Simulation summary

We ran GFN1-xTB (tight binding) on In₇As₅Sb₂ (I4̄m2, tetragonal) and found that its average volume per atom is 30.0 A^3/atom.
When Ra2Be4As3P (Amm2) is calculated with PET-MAD-S 1.6 (machine-learned potential), the bulk elastic modulus is 56 GPa.
We ran r²SCAN on TiSi2-type TiGe₂ and found that its cell parameter a is 5.031 Å, its unit-cell parameter b is 8.617 Å, its c-axis length is 8.755 Å, its ρ is 6.760 g cm⁻³ and its mean nearest-neighbour distance is 2.622 Å. When it is measured, a = 8.618, b = 5.037, c = 8.796 Å (powder XRD, on the paper's own axes) and the density is 6.69 g/cm³ (TiSi2 type, X-ray).
We ran GGA-PBEsol on InGa₂AsSb₂ (P3m1, trigonal) (-3.6% biaxial strain in the (0001) plane) and found that its density of states within about 0.2 eV of the Fermi energy is 0.131 states/eV per atom, its free-carrier plasma energy averaged over all directions is 1.573 eV, its intraband plasma frequency ωp (E ∥ ab) is 1.668 eV, its Drude plasma energy ħω_p along the c axis is 1.363 eV, its ⟨ρλ⟩ (orientational average) is 96.99 10⁻¹⁶ Ω m² and its ρλ perpendicular to the c-axis is 82.21 10⁻¹⁶ Ω m².